Computed values

SnGe4Si (I-4m2) / LAK / calculated minimum direct energy gap 0.556 eV
4H-zinc sulphide, starting from the P63mc structure / GGA-PBEsol / calculated minimum direct energy gap 2.122 eV [experimental value: band gap = 3.85 eV (4H)]
fluorite cadmium(II) fluoride / HSE06@PBE / calculated minimum direct energy gap 5.629 eV [experimental value: smallest direct gap = 8.4 eV]
cubic aurous sulfide (Pn-3m) / GW (G0W0 from LDA) / calculated minimum direct energy gap 2.786 eV